First-principles data

chalcopyrite zinc silicon nitride by DD-RSH-CAM with spin-orbit coupling -> calculated band gap 5.35 eV
Ba2LaBiO6 (P21/c) by DFT-HSE06 -> calculated band gap 3.51 eV [lab value: Ba2LaBiO6 (C2/m): band gap = 1.6 eV (optical absorption)]
monoclinic TiSi2O6 (C2, monoclinic) by DFT-HSE06 -> calculated band gap 6.16 eV
triclinic Hf8O15 (P1, triclinic) by DD-r2SCANH with spin-orbit coupling -> calculated band gap 2.81 eV